First-principles data

We ran r2SCAN meta-GGA on PtHfSi (No. 62) and found that its shear modulus is 111 GPa and its Young's modulus of elasticity is 281 GPa.
We ran DFT (PBEsol) on Mn2VGa (Fm-3m) and found that its shear modulus is 95 GPa and its Young's modulus of elasticity is 248 GPa.
When Tl4Pd11NiH3 (No. 123) is calculated with r2SCAN meta-GGA, the shear modulus is 47 GPa and the Young's modulus of elasticity is 128 GPa.
We ran r2SCAN meta-GGA on FeMn9 (No. 123) and found that its shear modulus is 38 GPa and its Young's modulus of elasticity is 97 GPa.
We ran r2SCAN meta-GGA on MgAl2Se4 (Fd-3m) and found that its shear modulus is 31 GPa and its Young's modulus of elasticity is 82 GPa.
We ran r2SCAN meta-GGA on In2Ni9Y (No. 127) and found that its shear modulus is 69 GPa and its Young's modulus of elasticity is 181 GPa.
We ran r2SCAN meta-GGA on Y2TiO2N2 (R3m) and found that its shear modulus is 85 GPa and its Young's modulus of elasticity is 220 GPa.
When LiPbNdIrO6 (P21) is calculated with r2SCAN meta-GGA, the shear modulus is 26 GPa and the Young's modulus of elasticity is 66 GPa.
When VIr2O6 (No. 136) is calculated with r2SCAN meta-GGA, the shear modulus is 111 GPa and the Young's modulus of elasticity is 293 GPa.
We ran r2SCAN+U on SrCr2O4 (Pmmn) and found that its shear modulus is 63 GPa and its Young's modulus of elasticity is 164 GPa.
When phosphorus(V) sulfide (No. 9) is calculated with r2SCAN+D4, the shear modulus is 3 GPa and the Young's modulus of elasticity is 7 GPa.
We ran r2SCAN meta-GGA on RuSr3KO6 (No. 167) and found that its shear modulus is 49 GPa and its Young's modulus of elasticity is 125 GPa.
We ran r2SCAN+U on Mo2NiO6 (No. 60) and found that its shear modulus is 81 GPa and its Young's modulus of elasticity is 213 GPa.
When Fe2Cr2O9 (P-1) is calculated with r2SCAN+U+rVV10, the shear modulus is 36 GPa and the Young's modulus of elasticity is 94 GPa.
When Mn2LiSi4B24 (No. 1) is calculated with r2SCAN meta-GGA, the shear modulus is 138 GPa and the Young's modulus of elasticity is 327 GPa.
As measured, MnTe (F-43m) has a Young's modulus of 34 GPa (film, nanoindentation on the). When manganese monotelluride (No. 216) is calculated with r2SCAN+rVV10, the shear modulus is 12 GPa and the Young's modulus of elasticity is 32 GPa.